Simulation summary

fluorite-type stannic oxide, fixed ZrO2 cell by vdW-DF-cx (remark: without LO-TO splitting) => top optical phonon 545 cm⁻¹ [experimental value: unstrained SnO2 (rutile, P42/mnm): highest zone-centre phonon 779.5 cm⁻¹ (powder, 80 K, Raman spectroscopy)]
Ge2Al2Se5 (P-3m1, No. 164) by LDA (remark: without LO-TO splitting) => top optical phonon 354 cm⁻¹
PdNiSi2 (P21/m) by PET-OMat-S (machine-learned potential) (remark: without LO-TO splitting) => top optical phonon 401 cm⁻¹
thallium lithium bismuth chloride Tl2LiBiCl6 (P4/mmm, No. 123), fixed Cs2LiBiCl6 cell by GGA-PBEsol (remark: without LO-TO splitting) => top optical phonon 237 cm⁻¹
Ga3AlN2P2 (P3m1, No. 156) by GGA-PBEsol (remark: without LO-TO splitting) => top optical phonon 601 cm⁻¹
CuGaBSe4 (I-4, No. 82) by MACE-MPA-0 (machine-learned potential) (remark: without LO-TO splitting) => top optical phonon 489 cm⁻¹
Sc4O3Te3 (P2/m, No. 10) by SevenNet-0 (machine-learned potential) (remark: doubtful: it relaxed to a cell whose proportions differ from the given one's by over 8%; without LO-TO splitting) => top optical phonon 400 cm⁻¹
Ta2CS (R-3m, No. 166) by GGA-PBEsol (remark: without LO-TO splitting) => top optical phonon 713 cm⁻¹
potassium gold arsenide K2AuAs (Cmcm, No. 63), (001) plane strained biaxially by -1% by GGA-PBEsol (remark: without LO-TO splitting) => top optical phonon 218 cm⁻¹
tantalum tungsten molybdenum nitride TaWMo2N4 (P3m1, No. 156) by PET-MAD-S 1.6 (machine-learned potential) (remark: without LO-TO splitting) => top optical phonon 762 cm⁻¹
GaAlP2 (P3m1), +1.6% uniaxial strain along [0001], other dimensions held by GGA-PBE (remark: without LO-TO splitting) => top optical phonon 419 cm⁻¹
CdTe (cadmium telluride), +1.5% (001) biaxial strain, out-of-plane dimension fixed by GGA-PBEsol (remark: without LO-TO splitting) => top optical phonon 135 cm⁻¹ [experimental value: unstrained CdTe (F-43m): highest zone-centre phonon 141 cm⁻¹ (Raman scattering)]